Within r2SCAN+rVV10, CuZn2GaTe4 (I-4) is found to have a bulk modulus of 55 GPa. Within r2SCAN, CaGa4O7 (No. 15) is found to have a volume per atom of 13.5 Å^3/atom. When it is measured, the volume is 13.36 Å³/atom (diffraction). Fe13Co3 (No. 123) was studied in r2SCAN, where its shear modulus equals 90 GPa and its tensile modulus equals 233 GPa. CuSbTe (No. 12) was studied in HSE06, where its calculated minimum direct energy gap equals 0.46 eV and its calculated electronic band gap E_g with SOC included equals 0.00 eV. double perovskite Ba2ScNbO6 was studied in QSGW with the vertex, where its quasiparticle band gap from QSGW including vertex corrections equals 5.21 eV and its smallest direct gap in vertex-corrected quasiparticle self-consistent GW equals 5.21 eV. The (10-11) surface of LiPt (P-6m2) was studied in r2SCAN, where its surface energy σ equals 1.42 J/m². Within r2SCAN, SrB4S7 (Pmn21) is found to have a magnetic moment of 0.00 μB per atom. Mg3Ag2 (No. 139) was studied in r2SCAN, where its E_f equals -0.17 eV per atom. Within HSE06+D3, Te2O5 (No. 4) is found to have a volume per atom of 13.6 Å^3/atom. As measured, it has a volume of 13.85 Å³/atom (diffraction). CsLiZn3O4 (No. 8) was studied in the study of doping limits (r2SCAN, against HSE06's band edges), where its E_C − E_F at the n-type doping limit equals 0.45 eV and its p-type Fermi level limit above E_v equals 1.36 eV. Within r2SCAN+rVV10, Mn3GaC (No. 221) is found to have a magnetic moment of 0.00 μB per atom. When Mn3GaC (Pm-3m) is measured, the saturation moment per atom is 0.852 μB (cubic perovskite, ferromagnetic cubic phase). Within r2SCAN, Bi2Ru2O7(1 1 0) (No. 227) is found to have a work function φ of 4.58 eV. Within HSE06, FeSbSe (No. 14) is found to have a calculated band gap of 1.17 eV. Ba8CrRh7F40 (No. 2) was studied in HSEsol, where its calculated band gap equals 3.27 eV. Within r2SCAN, against HSE06's band edges, interstitial Na in Si2ON2 (Cmc21) is found to have a depth of the donor charge transition level from the CBM of 0.98 eV, an acceptor ionization energy ΔE_A from the valence band edge of 5.63 eV and a trap depth of the deepest defect level, relative to the nearest band edge of 0.98 eV. Al17As15S48 (No. 8) (without spin polarization) was studied in optB86b-vdW, where its volume per atom equals 21.6 Å^3/atom.